Q: What does r²SCANh give for KAgS (Cmcm)?
A: The formation energy is -0.8 eV per atom.

Task: estimate the r²SCANh result for InO (I4/mmm, #139).
Answer: formation energy -1.6 eV per atom

Task: estimate the r²SCAN+U result for NaCoO2 (P63mc).
Answer: formation energy -1.5 eV per atom

Task: estimate the r2SCAN result for CoF2 (Pa-3, #205).
Answer: formation energy -2.2 eV per atom
As measured, CoF2 (P42/mnm) has a formation enthalpy of -671.5 kJ/mol (298.15 K).

Task: estimate the r²SCAN+rVV10 result for alpha-As2Te3 (C2/m, #12).
Answer: formation energy 0.0 eV per atom
In experiments on As2Te3 (C2/m), the formation enthalpy is -37.7 kJ/mol (monoclinic, 298.15 K).

Q: What does r2SCAN give for SiSe2 (I-42d, #122)?
A: The formation energy is -0.5 eV per atom.
Experiment gives SiSe2 (Ibam) a formation enthalpy of -180 kJ/mol (298 K, thermochemical tables).

Task: estimate the r²SCAN+U result for AlCr6Rh3O24 (R3, #146).
Answer: formation energy -1.6 eV per atom

Q: What does r2SCAN give for YMg4Cu (Cmmm)?
A: The formation energy is -0.1 eV per atom.

Task: estimate the r2SCAN result for MnNi2Al3 (P-3m1, #164).
Answer: formation energy -0.5 eV per atom

Task: estimate the r²SCAN+rVV10 result for PbSnW2O8 (P21, #4).
Answer: formation energy -2.0 eV per atom

Q: What does r2SCAN give for Ta2NbN5 (Cmcm)?
A: The formation energy is -1.2 eV per atom.

Q: What does r²SCAN+U give for PbMnO3 (P63mc, #186)?
A: The formation energy is -1.6 eV per atom.

Q: What does r2SCAN give for KFeS2 (C2/c, #15)?
A: The formation energy is -1.0 eV per atom.

Task: estimate the r2SCAN result for KCuMgSiS4 (Pc, #7).
Answer: formation energy -1.1 eV per atom

Q: What does r2SCAN give for Ag2CdGeTe4 (Pc)?
A: The formation energy is -0.2 eV per atom.

Q: What does r²SCAN+U give for Cs2CuVO5 (P21/m, #11)?
A: The formation energy is -1.8 eV per atom.

Task: estimate the r2SCAN result for Cs2TlCuTiTe4 (P212121, #19).
Answer: formation energy -0.9 eV per atom

Q: What does revTPSS give for Ca3Mg2Al4Si4P2 (C2/m, #12)?
A: The formation energy is -0.5 eV per atom.

Task: estimate the r²SCAN+U+rVV10 result for Ag4Ni3O8 (C2/m).
Answer: formation energy -0.5 eV per atom

Task: estimate the r2SCAN result for MgZn4O5 (Cmc21, #36).
Answer: formation energy -1.9 eV per atom

Q: What does r²SCAN+U give for K5Ni2O4F (P4/ncc, #130)?
A: The formation energy is -1.5 eV per atom.

Q: What does r2SCAN give for Co3AlO6 (I41/amd, #141)?
A: The formation energy is -1.8 eV per atom.

Q: What does r2SCAN give for ThMnSbN (P4/nmm)?
A: The formation energy is -1.3 eV per atom.

Q: What does r2SCAN give for Cu2SCl (Pmn21)?
A: The formation energy is -0.5 eV per atom.

Task: estimate the r2SCAN result for Cr6AlSi2B6 (Cmmm, #65).
Answer: formation energy -0.3 eV per atom

Task: estimate the r²SCAN+rVV10 result for ZnGa2GeN4 (I-42m, #121).
Answer: formation energy -0.5 eV per atom

Task: estimate the r²SCAN+rVV10 result for Sc5Os2In4 (Pbam, #55).
Answer: formation energy -0.5 eV per atom

Task: estimate the r²SCAN+U result for Pr4Cu4O11 (P2/m, #10).
Answer: formation energy -2.3 eV per atom

Task: estimate the r2SCAN result for Nb2O3F3 (F-43m, #216).
Answer: formation energy -3.0 eV per atom

Q: What does r2SCAN give for Hf4Ni3CuSn4 (P-43m, #215)?
A: The formation energy is -0.6 eV per atom.

Q: What does r2SCAN give for RhSn (P-62m)?
A: The formation energy is -0.5 eV per atom.

Q: What does r2SCAN give for Sc3NbN4 (Pm-3m)?
A: The formation energy is -2.0 eV per atom.